Simulation summary

Experimentally, AgBiCl6Cs2 (Fm-3m) has a highest zone-centre phonon of 280 cm⁻¹ (single crystal, Raman spectroscopy at 532 nm). With MACE-MPA-0 (machine-learned potential), we obtain for AgBiCl₆Cs₂ (No. 123) (remark: without LO-TO splitting) a highest zone-center phonon frequency of 232 cm⁻¹.
Calculations on GeO₃Sn (No. 38) (at 2.5 GPa) with PET-OMat-S (machine-learned potential) (remark: without LO-TO splitting) yield a highest zone-center phonon frequency of 689 cm⁻¹.
Calculations on IrMnPb₂Y₂ (No. 115) with PET-OMat-S (machine-learned potential) (remark: without LO-TO splitting) yield a highest zone-center phonon frequency of 202 cm⁻¹.
Calculations on In₂N₃Y (No. 164) (on the lattice of YSc2N3) with GGA-PBE (remark: without LO-TO splitting) yield a highest zone-center phonon frequency of 605 cm⁻¹.
Calculations on Ga2AlP3 (P3m1) (+2.4% biaxial strain in the (0001) plane) with GFN1-xTB (tight binding) (remark: without LO-TO splitting) yield a highest zone-center phonon frequency of 398 cm⁻¹.
Calculations on CMoNNb (No. 156) with PET-MAD-S 1.6 (machine-learned potential) (remark: without LO-TO splitting) yield a highest zone-center phonon frequency of 628 cm⁻¹.
Calculations on GeO₇Sc₂Si (No. 8) with SevenNet-l3i5 (machine-learned potential) (remark: without LO-TO splitting) yield a highest zone-center phonon frequency of 1038 cm⁻¹.
With SevenNet-l3i5 (machine-learned potential), we obtain for MoTeBr (F-43m) (remark: without LO-TO splitting) a highest zone-center phonon frequency of 303 cm⁻¹.
Experiment gives CdO (rocksalt, Fm-3m) a highest zone-centre phonon of 262 cm⁻¹ (infrared measurements). With DFT-LDA, we obtain for CdO (No. 136) (remark: without LO-TO splitting) a highest zone-center phonon frequency of 505 cm⁻¹.
Calculations on PdNi (Pm-3m) with SevenNet-l3i5 (machine-learned potential) (remark: without LO-TO splitting) yield a highest zone-center phonon frequency of 224 cm⁻¹.
With EAM (force field), we obtain for alpha-Ti (No. 194) (+1.5% uniaxial strain along [0001]) (remark: without LO-TO splitting) a highest zone-center phonon frequency of 303 cm⁻¹.
With MACE-MPA-0 (machine-learned potential), we obtain for N₂TiW (No. 166) (remark: without LO-TO splitting) a highest zone-center phonon frequency of 463 cm⁻¹.
Calculations on Al₃As₂Sb (No. 156) (+1% biaxial strain in the (0001) plane) with SevenNet-0+D3(BJ) (machine-learned potential) (remark: without LO-TO splitting) yield a highest zone-center phonon frequency of 337 cm⁻¹.
With GGA-PBE, we obtain for Li₂MoO₆Ti (No. 146) (remark: without LO-TO splitting) a highest zone-center phonon frequency of 862 cm⁻¹.
Calculations on GaIn₂O₆Sc (No. 146) with GGA-PBE (remark: without LO-TO splitting) yield a highest zone-center phonon frequency of 610 cm⁻¹.
Calculations on InGaSeTe (R3m) (-1.5% biaxial strain in the (0001) plane) with DFT-LDA (remark: without LO-TO splitting) yield a highest zone-center phonon frequency of 263 cm⁻¹.
With WC, we obtain for MgAlSi (P4/nmm) (remark: without LO-TO splitting) a highest zone-center phonon frequency of 358 cm⁻¹.
Calculations on La₂LuO₆Sc (No. 6) with MACE-MPA-0 (machine-learned potential) (remark: without LO-TO splitting) yield a highest zone-center phonon frequency of 569 cm⁻¹.
Calculations on Fe3Sn (Fm-3m) with GGA-PBE (remark: without LO-TO splitting) yield a highest zone-center phonon frequency of 242 cm⁻¹.
Calculations on HgMgO₂ (No. 156) with GGA-PBEsol (remark: without LO-TO splitting) yield a highest zone-center phonon frequency of 581 cm⁻¹.
When SiSe2 (bulk chain structure of edge-sharing tetrahedra, Ibam) is measured, the highest zone-centre phonon is 515 cm⁻¹ (Raman). Calculations on SiSe2 (P3121) with PET-OMat-S+D3(BJ) (machine-learned potential) (remark: without LO-TO splitting) yield a highest zone-center phonon frequency of 431 cm⁻¹.
With GGA-PBEsol, we obtain for Ca₃P₂ (No. 164) (-1% uniaxial strain along [11-20]) (remark: without LO-TO splitting) a highest zone-center phonon frequency of 277 cm⁻¹.
Calculations on BiCl₆NaRb₂ (No. 123) with PET-MAD-S 1.6 (machine-learned potential) (remark: without LO-TO splitting) yield a highest zone-center phonon frequency of 264 cm⁻¹.
With PET-OMat-S+D3(BJ) (machine-learned potential), we obtain for Ga6Se5S (Cm) (remark: without LO-TO splitting) a highest zone-center phonon frequency of 316 cm⁻¹.
Calculations on AlNTi₃ (No. 221) (at 3 GPa) with GGA-PBEsol (remark: without LO-TO splitting) yield a highest zone-center phonon frequency of 669 cm⁻¹.
Calculations on CNb (No. 225) (on the lattice of VC) with GGA-PBE (remark: without LO-TO splitting) yield a highest zone-center phonon frequency of 759 cm⁻¹.
With PET-MAD-S 1.6 (machine-learned potential), we obtain for NbMoCSi (R3m) (remark: without LO-TO splitting) a highest zone-center phonon frequency of 625 cm⁻¹.
With PET-OMat-S (machine-learned potential), we obtain for B₂Fe₃Pt (No. 42) (remark: without LO-TO splitting) a highest zone-center phonon frequency of 498 cm⁻¹.
With GGA-PBE, we obtain for AlAuLu (No. 216) (remark: without LO-TO splitting) a highest zone-center phonon frequency of 194 cm⁻¹.
Calculations on AlAs₃Ga₃Sb (No. 25) with PET-MAD-S 1.6 (machine-learned potential) (remark: without LO-TO splitting) yield a highest zone-center phonon frequency of 369 cm⁻¹.
Calculations on MnO₆Ti₂Zr (No. 146) with PET-OMat-S (machine-learned potential) (remark: without LO-TO splitting) yield a highest zone-center phonon frequency of 518 cm⁻¹.
With PET-MAD-S 1.6+D3(BJ) (machine-learned potential), we obtain for PbS₂ (No. 137) (remark: without LO-TO splitting) a highest zone-center phonon frequency of 308 cm⁻¹.